DFT results

* Ti3Co8ZnSi4 (Pm-3m): DFT-r2SCAN shear modulus 114 GPa, Young's modulus 291 GPa
* Hf2MoO7 (P-1): r²SCAN+rVV10 computed least direct gap 1.31 eV
* alpha-ferric oxide (R-3c): r²SCANh volume 10.0 Å³ per atom [experiment: volume = 10.06 Å³/atom (diffraction)]
* La3MoO6 (R-3): r²SCAN+U shear modulus 39 GPa, Young's modulus 105 GPa
* Mn4Zn3Ga (Im-3m), (100) surface: DFT-r2SCAN surface energy 1.50 J/m²
* Ti2Ni4P3 (P-62m): r²SCAN+rVV10 net moment 0.00 μB per atom
* zinc blende cobalt(II) oxide: r²SCAN+U+rVV10 density 5.30 g/cm³ [experiment: CoO (cubic, Fm-3m): density = 6.43 g/cm³]
* Mg3Co2Ru (P-3m1), double counting: fixed, bands: r2scan, kelvin: 600: r²SCAN+DMFT at 600 K with a fixed double counting, paramagnetic paramagnet's gap by DMFT 0.0 eV, paramagnet's largest lasting local moment along one axis by DMFT 0.66 μB, largest instantaneous local moment along one axis by DMFT 1.46 μB
* NbNiB (Pnma): DFT-r2SCAN volume 10.9 Å³ per atom [experiment: NbNiB (Cmcm): volume = 11.41 Å³/atom (diffraction)]
* chromium germanium carbide MAX phase (P63/mmc): DFT-r2SCAN lowest optical vibration at Γ 91 cm⁻¹, highest vibration at Γ, without the longitudinal shift 672 cm⁻¹
* TiW6Fe (R-3m): DFT-r2SCAN largest atomic moment 2.57 μB, magnetisation 0.18 T, size of the spin polarisation at Fermi level 21 %, lead of parallel spins over the best other order 95 meV per magnetic atom
* ZrFeP (P-62m): DFT-r2SCAN energy of formation -1.02 eV per atom